Calculations on InN (P63/mmc) with MACE-MPA-0 (machine-learned potential) yield a volume of 13.2 Å³/atom. Measurements on InN (P63mc) find a volume of 15.39 Å³/atom (diffraction).